When YPt2Ge2 [I4/mmm] is calculated with r²SCAN+rVV10, the DOS within ~0.2 eV of E_F is 0.491 states/eV per atom.
When Nb3Mo3RuRh [Pmm2] is calculated with PBEsol, the compression modulus is 253 GPa.
When InAl₂P₃ [#119] (P = 8 GPa) is calculated with r2SCAN (remark: without LO-TO splitting), the ω_max(Γ) is 478 cm^-1.
We ran r2SCAN on IrPd₂NiGe₂ [#115] and found that its bulk resistivity at room temperature is 20.6 μΩ·cm.
We ran PBEsol on CsBiN [#12] and found that its calculated band gap E_g is 0.00 eV.
When NaYSeTe [#160] is calculated with PET-MAD-S 1.6+D3(BJ) (machine-learned potential), the ΔH_f is -1.82 eV per atom.
When CoCu₅ [#123] (under uniaxial strain of +2.25% in the [001] direction) is calculated with PBEsol, the DOS within ~0.2 eV of E_F is 0.585 states/eV per atom, the degree of spin polarisation around E_F is -48.15 %, the largest atomic spin magnetic moment is 1.634 μB, the energy relative to the unstrained structure is 2.029 meV per atom and the σ (uniaxial, tension positive) is 2.568 GPa.
When beta-GaS ([1-100]–[0001] shear strain: +3.6%) is calculated with LDA (remark: without LO-TO splitting), the ω_max(Γ) is 376 cm^-1. When unstrained GaS (layered hexagonal, P63/mmc) is measured, the highest zone-centre phonon is 359 cm⁻¹ (Raman spectroscopy).
When V₂Ir₃Mg [#123] is calculated with r2SCAN, the mean atomic volume is 14.2 A^3/atom.
We ran LDA on CsAuS [Cmcm] and found that its ΔH_f is -0.82 eV per atom.
When GaAl3As2PSb [Pm] is calculated with GFN1-xTB (tight binding), the frequency of the highest optical mode at Γ in the computed cell is 406.6 cm^-1 and the ΔH_mix relative to GaAl₃As₃Sb (Amm2) and GaAl₃P₃Sb (Amm2) is -11.12 meV per atom.
When CoPt₂Ni₂ [#107] is calculated with SevenNet-l3i5 (machine-learned potential) (remark: without LO-TO splitting), the ω_max(Γ) is 253 cm^-1.
When R-Nb2O5 [C2/m] (-2% uniaxial strain along [001]) is calculated with PET-OMat-S (machine-learned potential) (remark: without LO-TO splitting), the ω_max(Γ) is 785 cm^-1. Measurements on unstrained Nb2O5 (N, C2/m) find a highest zone-centre phonon of 995 cm⁻¹ (298 K).
We ran r²SCAN+D3(BJ) on TeO₂ [#135] and found that its frequency of the highest optical mode at Γ in the computed cell is 809.1 cm^-1.
When FeWF₆ [#225] is calculated with LDA, the largest atomic spin magnetic moment is 3.560 μB.
When Sr₂AgMg [#38] is calculated with PBEsol, the DOS within ~0.2 eV of E_F is 0.726 states/eV per atom and the ⟨v_F⟩ is 4.225 10⁵ m/s.